First-principles data

| Crystal | Space group | Method | Energy of formation [eV per atom] | observed |
|---|---|---|---|---|
| La2Pt2In | P4/mbm, no. 127 | r2SCAN+rVV10 | -1.14 | - |
| tetrahedral lithium iron dioxide | - | r2SCAN+U | -1.94 | LiFeO2 (cubic, Fm-3m): formation enthalpy -769 kJ/mol (298 K) |
| ScHf6Pt7Ge7 | R3, no. 146 | DFT-r2SCAN | -1.06 | - |
| PtHf8As4Te8 | R-3m | DFT-r2SCAN | -0.96 | - |
| Si2TeO7 | Pa-3, no. 205 | DFT-r2SCAN | -2.13 | - |
| TiTa11WSi3B14 | Pmmn | DFT-r2SCAN | -0.80 | - |
| BaInCl | R-3m, no. 166 | r2SCAN+rVV10 | -1.74 | - |
| MgHf5TiTaN10 | Cm, no. 8 | DFT-r2SCAN | -1.69 | - |
| CaSb2O6 (calcium metaantimonate) | P63/mcm, no. 193 | DFT-r2SCAN | -2.05 | - |
| Ca3In2S4 | P-3m1, no. 164 | r2SCAN+rVV10 | -1.76 | - |
| Y2WO6 | P42/mnm | DFT-r2SCAN | -3.23 | Y2WO6 (P2/c): formation enthalpy -2929 kJ/mol |
| OsW11O36 | P4mm, no. 99 | DFT-HSE06 | -1.99 | - |
| BaO | P63/mmc | DFT-r2SCAN | -2.75 | BaO (Fm-3m): formation enthalpy -548 kJ/mol (quoted experimental value) |
| Pd3Al | I4/mmm, no. 139 | DFT-r2SCAN | -0.61 | - |
| Ti6Ni17Ge4Si3 | Fmm2 | DFT-r2SCAN | -0.58 | - |
| Sr2Pt(OH)2S2 | C2/m, no. 12 | DFT-HSE06 | -1.64 | - |
| Au3Ga2 | P4132, no. 213 | DFT-r2SCAN | 0.04 | - |
| MoTeO6 | P21, no. 4 | r2SCAN+U | -1.46 | - |
| Rb3TaTe4 | I-43m | r2SCAN+rVV10 | -0.94 | - |
| kesterite copper zinc tin sulfide | - | DFT-HSE06 | -0.59 | formation enthalpy -467.6 kJ/mol |
| AgTaWO6 | R3 | DFT-HSE06 | -2.08 | - |
| NaLa2Zr2Ta3S10 | Cm | DFT-r2SCAN | -1.71 | - |
| CuZn7Ge8N16 | P1 | DFT-r2SCAN | -0.26 | - |
| SiO2 (silicon dioxide) | C2/m, no. 12 | DFT-r2SCAN | -3.00 | SiO2 (cristobalite): formation enthalpy -909.5 kJ/mol (298 K, marked uncertain) |